Simulation summary

compound  space group  system  theory  result  expt.
ZnS  P3m1  at 2 GPa  r²SCAN+D3(BJ)-ATM  volume 18.9 Å³ per atom  ZnS (8-layer polytype, P63mc) at ambient pressure: volume 19.71 Å³/atom (diffraction)
W$_{7}$Hf$_{2}$  P-3m1, trigonal  -3% biaxial strain in the (0001) plane  r2SCAN  density of states within about 0.2 eV of the Fermi level 0.589 states/eV per atom; energy relative to the unstrained cell 31.36 meV/atom; mean in-plane stress, positive in tension -10.22 GPa  -
RhZnSi$_{2}$  P4/nmm, tetragonal  +3% uniaxial strain along [010]  HSE06  density of states within about 0.2 eV of the Fermi level 0.246 states/eV per atom; energy relative to the unstrained cell 0.584 meV/atom; uniaxial stress, positive in tension 0.982 GPa  -
TaTiMoPd  P4mm  +4.5% shear strain between [100] and [001]  SCAN  density of states within about 0.2 eV of the Fermi level 0.709 states/eV per atom; mean Fermi velocity 3.563 10⁵ m/s  -